First-principles data

## MgAs4 (P21/c)
PET-OMat-S (machine-learned potential) results
V/N: 24.1 Å³ per atom
observed: MgAs4 (P41212): volume 22.91 Å³/atom (diffraction)

## FeGa4Al (I4/mcm), substitutional cadmium on the aluminum site (Cd_Al), 1 of 4 replaced
r2SCAN meta-GGA results
density of states N(E) averaged over approximately EF ± 0.4 eV: 0.419 states/eV per atom
degree of spin polarisation around EF: -27.01 %
total magnetic moment per cell: 6.059 μ_B
largest local magnetic moment (spin contribution): 1.771 μ_B

## ordered W0.25Mo0.75S0.25Te1.75 (Cm), neutral tellurium vacancy defect (Vac_Te) (site 3 of 7), periodic cell with 24 atoms
r2SCAN+rVV10 results
calculated ε(lowest unoccupied) − ε(highest occupied): 0.042 eV

## ordered Ga0.4Al0.6P (I-4m2), neutral gallium-on-aluminum antisite (Ga_Al) (site 2 of 2), 50 atoms per supercell, pure elements as reference
MACE-MPA-0 (machine-learned potential) results
formation enthalpy: 0.42 eV

## BaPdAgZn (R3m)
MGGAC results
density of states N(E) averaged over approximately EF ± 0.4 eV: 0.408 states/eV per atom

## ZrSb(0 1 0) (Cmcm), d_slab = 10.4 Å
PET-OMat-S (machine-learned potential) results
surface energy σ: 0.78 J m⁻²

## TiVAs(1 0 0) (P4/nmm), d_slab = 7.1 Å
vdW-DF2 results
density of states N(E) averaged over approximately EF ± 0.2 eV: 0.840 states/eV per atom

## zircon-type LuVO4 (I41/amd), Er substituting for V, 1 in 6
r2SCAN meta-GGA results
total magnetic moment per cell: 4.998 μ_B
largest local magnetic moment (spin contribution): 3.105 μ_B

## InGa5P3Sb3 (P1), neutral In-on-Sb antisite (site 3 of 3), 24-atom cell, from the pure elements
HSE06 hybrid DFT results
remark: doubtful: it includes the strain energy of another functional's geometry
formation enthalpy: 1.46 eV

## Li2MgRuO4 (P2/m), neutral lithium-on-ruthenium antisite (Li_Ru), 32 atoms per supercell, pure elements as reference
DFT-LDA results
remark: doubtful: it includes the strain energy of another functional's geometry
formation enthalpy: -1.20 eV

## ordered Cd0.6Hg0.4Se0.2Te0.8(11-20) (R3m), d_slab = 6.8 Å
r2SCAN+D3(BJ)-ATM results
surface energy σ: 0.33 J m⁻²

## Co3Ni3Cu10 (Cmmm)
EAM (force field) results
transverse elastic wave velocity in the polycrystal: 2.674 km/s
θD^el: 393.2 K